DFT results

HSE06@PBE run on ZnCdMgTe3 (space group P3m1, No. 156) finished: computed energy gap = 1.69 eV
HSE03 run on SnMgN2 (space group P3m1, No. 156) finished: computed E_g^dir = 0.529 eV [expt.: SnMgN2 (alloy, Fm-3m): band gap 2.3 eV]
DFT-PBEsol run on GeSi2C2Sn (space group P3m1), +0.75% biaxial strain in the (0001) plane finished: (0001) out-of-plane strain = -0.276 %
PBE+D3(BJ) run on SiO2 (space group Pna21), +3% biaxial strain in the (001) plane finished: m_e* = 0.56 m₀ [expt.: SiO2 (amorphous): electron mass 0.5 m_e (film, tunnelling effective mass, thermally grown thin oxide, Fowler-Nordheim tunnelling)]
DFT (LDA) run on Na2Hg2CTe (space group P-6m2) finished: cell volume per atom = 22.7 Å³/atom
SevenNet-l3i5+D3(BJ) (machine-learned potential) run on InBNP (space group R3m, No. 160) finished: formation energy from the elements = -0.25 eV atom⁻¹
MACE-MPA-0 (machine-learned potential) run on Zn2CdMgO4 (space group P3m1, No. 156), biaxial ε_∥ = +1.5%, (0001) plane finished: cell volume per atom = 13.6 Å³/atom
DFT-PBE run on Sr2VNbO6 (space group P4/mmm) finished: net magnetic moment μ = 0.19 μB/atom
GW (G0W0 from PBE) run on RbSbF6 (space group R-3, No. 148), with the lattice vectors of RbAsF6 finished: computed E_g^dir = 9.811 eV
SevenNet-l3i5 (machine-learned potential) run on Ta2O5 (space group Cmmm, No. 65) finished: cell volume per atom = 14.2 Å³/atom [expt.: Ta2O5 (Pmmm): volume 12.73 Å³/atom (diffraction)]
DFT-PBEsol run on tetragonal perovskite ZrSrO3 finished: computed energy gap = 3.68 eV
DFT (LDA) run on NbTaLi2O6 (space group P4/m, No. 83) finished: m_e* = 0.44 m₀
PBEsol+D3(BJ) run on In4Se3S (space group P3m1, No. 156) finished: cell volume per atom = 27.1 Å³/atom
DFT-r2SCAN run on ScGa3O6 (space group R3, No. 146) finished: Debye temperature (elastic) = 616.9 K
DFT-PBEsol run on AgGaSn (space group I4mm), +1% biaxial strain in the (001) plane finished: cell volume per atom = 20.1 Å³/atom
DFT-PBEsol run on In2GeSiO7 (space group Cm, No. 8) finished: cell volume per atom = 12.4 Å³/atom
PBE+D3(BJ) run on Zr3TiSSe7 (space group P3m1, No. 156) finished: cell volume per atom = 23.0 Å³/atom
DFT-PBE run on Ta2AsP (space group P-6m2, No. 187), +3% uniaxial deformation along [11-20] finished: DOS near E_F (about ±0.2 eV) = 0.155 states/eV per atom, ΔE vs. the undeformed cell = 8.769 meV atom⁻¹, uniaxial normal stress (compression negative) = 5.529 GPa
DFT-PBEsol run on SiC2 (space group P-3m1, No. 164) (remark: without LO-TO splitting) finished: ω_max(Γ) = 1128 cm^-1
DFT-HSE06 run on Sb2FeAlO6 (space group C2/m, No. 12) (remark: doubtful) finished: max. atomic spin moment m_s = 1.877 μ_B
DFT (LDA) run on ReTaSe4 (space group P-3m1, No. 164), external pressure of 6 GPa finished: DOS near E_F (about ±0.4 eV) = 0.730 states/eV per atom
MACE-MPA-0 (machine-learned potential) run on SnGeO2 (space group I4mm) (remark: doubtful: it includes the strain energy of another functional's geometry) finished: relative energy E_rel (reference: P4/nmm ordering) = -3.482 meV atom⁻¹
DFT-r2SCAN run on Ru4SiPb (space group P-6m2, No. 187) finished: DOS near E_F (about ±0.2 eV) = 1.069 states/eV per atom, electron spin polarization in an energy window around E_F = -41.80 %, max. atomic spin moment m_s = 1.237 μ_B
DFT-PBEsol run on Al3CdPd2 (space group Fmm2, No. 42) finished: DOS near E_F (about ±0.2 eV) = 0.403 states/eV per atom
GW (G0W0 from PBE) run on SiGe (space group P3m1, No. 156), biaxial ε_∥ = +0.8%, (0001) plane (remark: doubtful: the step to a band edge, which was taken from another method's bands, may not hold here) finished: computed E_g^dir = 0.848 eV
MACE-MPA-0 (machine-learned potential) run on AlGa2InSb4 (space group R3m, No. 160) (remark: without LO-TO splitting) finished: ω_max(Γ) = 280 cm^-1
HSEsol run on ScGeBi3Se7 (space group P3m1, No. 156), sheared by +1.8% between the [0001] and [11-20] axes finished: computed energy gap = 1.06 eV
DFT (LDA) run on Al2AsN (space group P4/mmm, No. 123) finished: cell volume per atom = 13.3 Å³/atom
WC run on Al2PAs (space group R3m, No. 160) finished: lowest ω_opt(Γ) (< 0 if imaginary) = 85.34 cm^-1
vdW-DF2 run on 2H-WTe2 (space group P63/mmc, No. 194), biaxial ε_∥ = -3%, (0001) plane finished: cell volume per atom = 28.5 Å³/atom
rev-vdW-DF2 run on MoSeTe (space group Pm) finished: hole effective mass (harmonic mean over directions) = 1.768 m₀
DFT-HSE06 run on TlMn3Te3 (space group P63/m, No. 176) finished: net magnetic moment μ = 0.53 μB/atom